Computed values

lithium hydrogen sulfide [Ama2]
functional: r²SCAN+rVV10
calculated energy gap: 3.86 eV

KRhS₂ [R3̄m]
functional: r²SCAN+rVV10
magnetization M: 0.00 μB/atom

La3Mg3Ni2Au [P-6], (11-20) surface, another cut, no spin
functional: r²SCAN
surface energy per unit area: 0.97 J/m²

IrCu₄Zn [P6̄]
functional: r²SCAN
ρ: 11.45 g/cm³
energy of cohesion: 4.05 eV/atom
density of states at the Fermi energy: 0.407 per eV per atom

TaAsS2 [R-3m], (0001) surface
functional: r²SCAN+rVV10
surface energy per unit area: 0.18 J/m²

Ni2Sn [P63/mmc]
functional: r²SCAN
magnetization M: 0.00 μB/atom

(010) PtGeP surface [Pbca]
functional: r²SCAN+rVV10
work function: 5.03 eV

ReIr [Pmma], (101) surface
functional: GGA-PBE
surface energy per unit area: 3.35 J/m²

Tl(BF₄)F₂ [P2₁]
functional: r²SCAN+rVV10
ρ: 5.53 g/cm³
formation energy with respect to competing phases: -1 meV per atom
energy of cohesion: 4.29 eV/atom

HO–Si(NH)–NH–Si–OCH₃ dimer on a −1% strained surface
functional: VASP (PBE, half hole)
O 1s core-level shift: 0.06 eV
Si 2p XPS shift of the right-hand atom: 1.67 eV

ThIrSi₃ [I4mm]
functional: r²SCAN
ρ: 9.54 g/cm³
formation energy with respect to competing phases: -13 meV per atom
energy of cohesion: 6.26 eV/atom
density of states at the Fermi energy: 0.35 per eV per atom

HgAlP₃O₉ [P6̄c2]
functional: r²SCAN
stabilisation energy of the self-trapped hole relative to the delocalised hole: 0.51 eV
depth of the hole polaron level: 1.16 eV

GaAs–GaP alloy (50% GaP) doped with Be to 10^19.6 cm⁻³, grown at 720 °C, anion share 0.75 and a hydrogen partial pressure of 10^−1 bar, with a post-growth anneal at 550 °C
functional: our DFT code (r²SCAN)
log10 p (cm^-3): 19.60
acceptor transition level relative to the VBM: 0.0297 eV
log10 of the compensating charge concentration in cm⁻³: 14.74
solute supersaturation Δμ: -0.0875 eV

Tl₇Sm₆SnSe₁₄ [R3̄]
functional: r²SCAN+rVV10
atomic volume: 29.6 Å3/atom

40% GaP-alloyed GaAs:Be (N_Be = 10^16.87 cm⁻³, T_growth = 720 °C, anion share = 0.4)
functional: our DFT code (r²SCAN)
remark: an upper limit
log10 of the compensating charge concentration in cm⁻³: 12

CdP2H6I2 [P21/c]
functional: r²SCAN+rVV10
calculated energy gap: 3.24 eV

(101̄) dimolybdenum trisulfide surface [P2₁/m]
functional: RPBE
ΔE_H (RPBE): 0.13 eV
ΔE_S (RPBE): 0.54 eV
RPBE adsorption energy of H relative to that of S: -0.41 eV

Rb₂GeTeO₆ [P3̄1c]
functional: r²SCAN
atomic volume: 15.4 Å3/atom

TlAlSi₂As₄ [C2/m]
functional: r²SCAN+rVV10
ρ: 4.68 g/cm³
formation energy with respect to competing phases: 43 meV per atom
energy of cohesion: 3.67 eV/atom

rhombohedral calcium monouranate
functional: r²SCAN
ρ: 7.44 g/cm³
formation energy with respect to competing phases: -127 meV per atom
energy of cohesion: 6.63 eV/atom
observed: density = 7.45 g/cm³

nickel monohydride [Fm3̄m]
functional: r²SCAN
atomic volume: 6.2 Å3/atom

YCuSe2 [P2/m]
functional: r²SCAN
atomic volume: 23.1 Å3/atom

GdNi₂Ge₂ [I4/mmm]
functional: r²SCAN
atomic volume: 16.1 Å3/atom

SrBi₂O₆ [P3̄1m]
functional: r²SCAN+rVV10
atomic volume: 15.8 Å3/atom
observed: volume = 15.77 Å³/atom (diffraction)

hexagonal WC [P-6m2], (11-20) surface
functional: r²SCAN+rVV10
surface energy per unit area: 4.45 J/m²
observed: WC (P-6m2): mean surface energy = 2.8 J/m²

USiS [P4/nmm]
functional: r²SCAN
calculated energy gap: 0.00 eV

barium imide [Pnma]
functional: r²SCAN
E_f: -0.73 eV/atom
observed: BaNH (Fm-3m): formation enthalpy = -225 kJ/mol (298 K)

Mg₃Pt₃Bi₂Sb [P3m1]
functional: r²SCAN
E_f: -0.66 eV/atom

(112) yttrium nickel borocarbide surface [I4/mmm], NM calculation
functional: r²SCAN
surface energy per unit area: 1.67 J/m²

CaMg₂As₂ [P3̄m1]
functional: r²SCAN+rVV10
atomic volume: 23.0 Å3/atom
observed: volume = 23.26 Å³/atom (diffraction)

Sm₂RhSi₂ [C2/m]
functional: r²SCAN
atomic volume: 20.7 Å3/atom

delafossite YCuO₂ [R3̄m]
functional: DD-r²SCANH with spin-orbit coupling
energy by which the lowest direct gap exceeds the band gap with the DD-r2SCANH functional: 0.09 eV